Calculated properties

Hg24Zn7ReSe32 (space group I-42m, No. 121) by r2SCAN+rVV10 => G 15 GPa, Young's modulus (Y) 41 GPa
Bi31CrO32Se16 (space group Cmm2, No. 35), (112) surface by r2SCAN meta-GGA => surface formation energy 0.47 J/m²
Sr2CrMoO6 (space group C2/m, No. 12) by r2SCAN+U => V/N 12.1 Å³ per atom
CaCd3O4 (space group Cmmm, No. 65) by r2SCAN meta-GGA => formation energy from the elements -1.76 eV/atom
TlBrCl (space group Fmm2, No. 42), (110) surface by r2SCAN+rVV10 (remark: perhaps lowered by a distortion) => surface formation energy 0.14 J/m²
CuCrTeO6 (space group P4_2nm, No. 102) by r2SCAN+U => formation energy from the elements -1.39 eV/atom
Y31TiAg32 (space group Im-3m) by DFT-LDA => V/N 22.0 Å³ per atom
GeAs4Te7 (space group P-3m1, No. 164), (10-12) surface by r2SCAN+D4 => surface formation energy 0.33 J/m²
AgIn (space group Pnma) by r2SCAN meta-GGA => net spin moment 0.00 μB per atom
ilmenite-type lithium tantalate by HSE06 hybrid DFT => V/N 11.3 Å³ per atom [measured: LiTaO3 (R3c): volume = 10.56 Å³/atom (diffraction)]
orthorhombic bismuth niobate, (010) surface by band alignment in G0W0 (on r2SCAN's bands) (remark: about 2.0 eV less on a face of like energy) => E_CBM − E_CBM(GaAs) for the most stable facet in G₀W₀ 2.44 eV
Nb5GaSn2 (space group I4/mcm, No. 140), (411) surface by r2SCAN meta-GGA => vacuum work function 4.15 eV
LiGe2N3 (space group Cmc2_1, No. 36) by r2SCAN meta-GGA => V/N 11.1 Å³ per atom
calcium pyroarsenate (Ca2As2O7) (space group P-1, No. 2) by r2SCAN meta-GGA => crystallographic density Dx 3.83 g/cc, formation energy with respect to competing phases 16 meV atom⁻¹, cohesive energy per atom 4.97 eV/atom
Er2Mn2O7 (space group Fd-3m, No. 227) by r2SCAN meta-GGA => V/N 10.8 Å³ per atom [measured: volume = 10.94 Å³/atom (diffraction)]
Er2CuGa (space group P4/mmm, No. 123), (110) surface by r2SCAN meta-GGA => surface formation energy 1.21 J/m²